{"formula": "Ti2NCl", "sg": "P-6m2", "xc": "GGA-PBE", "mean atomic volume [Å³ per atom]": 12.5}
{"formula": "GeSeS", "sg": "Ima2", "xc": "LDA", "electron band mass [m_e]": 0.49}
{"formula": "HfMgO3", "sg": "R3c", "xc": "GGA-PBE", "mean atomic volume [Å³ per atom]": 11.6}
{"formula": "wurtzite Si0.5Ge0.5", "sg": "P63mc", "xc": "HSE", "computed band gap [eV]": 0.98, "experiment": "Si0.5Ge0.5 (alloy, amorphous): optical gap = 1.45 eV (film, hydrogenated a-Si,Ge:H, about 50 at.% Ge, glow discharge, Tauc plot)"}
{"formula": "TiSi(100) surface", "sg": "Cmmm", "case": "3.6 Å film", "xc": "GGA-PBEsol", "surface formation energy [J m⁻²]": 1.75}
{"formula": "rock-salt PbS(001) surface", "case": "17.7 Å film", "xc": "r2SCAN+rVV10", "computed minimum direct band gap [eV]": 1.238, "experiment": "bulk PbS (rocksalt, Fm-3m): smallest direct gap = 0.41 eV (300 K, direct)"}
{"formula": "Ti2NbHf2C5(010) surface", "sg": "Imm2", "case": "4.5 Å film", "xc": "GGA-PBEsol", "⟨d_NN⟩ [Å]": 2.139, "film thickness t from the outermost nuclear positions [Å]": 2.332, "minimum interatomic distance [Å]": 2.062}
{"formula": "c-BAs", "case": "phosphorus-on-arsenic substitution, 1 in 27", "xc": "SevenNet-l3i5 (machine-learned potential)", "substitution energy [eV]": -0.79}
{"formula": "PbSi5", "sg": "P3m1", "case": "gallium-on-lead substitution, 1 in 4", "xc": "MACE-MPA-0 (machine-learned potential)", "substitution energy [eV]": -1.20}
{"formula": "ordered Al3Si0.5Ge0.5", "sg": "P-6m2", "xc": "MACE-MPA-0 (machine-learned potential)", "compression modulus [GPa]": 64}
{"formula": "Si2CGe", "sg": "Pmm2", "case": "gallium-on-silicon substitution (next to 2 Ge and 2 Si), 1 in 16", "xc": "GGA-PBEsol", "substitution energy [eV]": -0.31}
{"formula": "ordered TiGa0.5Al0.5", "sg": "Pmmm", "case": "tantalum-on-titanium substitution, under +1% of biaxial strain in the (001) plane ({100} on the underlying tetragonal axes), 25% Ta", "xc": "SCAN", "DOS within ~0.4 eV of E_F [states/eV per atom]": 0.609}
{"formula": "VInLiNa3O6", "sg": "P1", "xc": "PET-OMAD-S+D3(BJ) (machine-learned potential)", "remark": "doubtful: the cell and its end members may not have kept one structure", "mixing energy relative to Li4InVO6 and Na4InVO6 in the Cm structure [meV per atom]": 34.84}
{"formula": "clinoenstatite-type MgGeO3(001) surface", "case": "5.1 Å film", "xc": "LDA", "remark": "doubtful: the cells may differ in a second way, such as a distortion that only some of them made, so their differences needn't come from the stated change", "computed minimum direct band gap [eV]": 2.943, "experiment": "bulk MgGeO3 (Pbca): optical gap = 5.68 eV (polycrystal, 295 K, diffuse reflectance)"}
{"formula": "AlB2-type TiB2", "sg": "P6/mmm", "case": "neutral O interstitial, 24-atom cell, Ti-rich", "xc": "r²SCAN", "defect formation enthalpy ΔH_f [eV]": 2.59}
{"formula": "V2RuTiO6", "sg": "R3", "xc": "revPBE", "total magnetic moment per atom [μB/atom]": 0.40}
{"formula": "theta-Al2O3(100) surface", "case": "11.5 Å film", "xc": "GGA-PBEsol", "CBM depth below vacuum [eV]": 2.60, "experiment": "Al2O3 (phase not stated): electron affinity = 1.92 eV"}
{"formula": "ordered PbSe0.5Te0.5", "sg": "P1", "case": "neutral tellurium antisite on the lead site (site 5 of 6), 24-atom cell, from the pure elements", "xc": "SevenNet-l3i5 (machine-learned potential)", "defect formation enthalpy ΔH_f [eV]": 1.38}
{"formula": "MoP(11-20) surface", "sg": "P-6m2", "case": "9.7 Å film", "xc": "optB86b-vdW", "work function [eV]": 4.79}
{"formula": "ordered BiSbTe2.5Se0.5", "sg": "Cm", "xc": "r²SCAN", "harmonic mean of the directional hole effective masses [m_e]": 0.297}
{"formula": "ordered In0.5Ga0.5P0.5As0.5", "sg": "I212121", "xc": "PBE+D3(BJ)", "remark": "doubtful: it includes the strain energy of another functional's geometry", "mixing energy relative to In2PAs and Ga2PAs in the P-4m2 structure [meV per atom]": 7.328}
{"formula": "2H-WSSe", "sg": "P63mc", "case": "two-dimensional (2D) nanosheet, 3 layers", "xc": "GGA-PBE", "computed band gap [eV]": 0.31, "experiment": "WSSe (P3m1): optical gap = 1.84 eV (film, 1 layer, photoluminescence band centre)"}
{"formula": "ordered Nb0.5Ta0.5(100) surface", "sg": "Cmmm", "case": "6.5 Å film", "xc": "PET-OMAD-S (machine-learned potential)", "surface formation energy [J m⁻²]": 2.68}
{"formula": "TaC", "sg": "P63mc", "case": "neutral vacancy on the carbon sublattice (site 1 of 2), 32-atom cell, Ta-rich", "xc": "PET-OMAD-S (machine-learned potential)", "defect formation enthalpy ΔH_f [eV]": 1.37}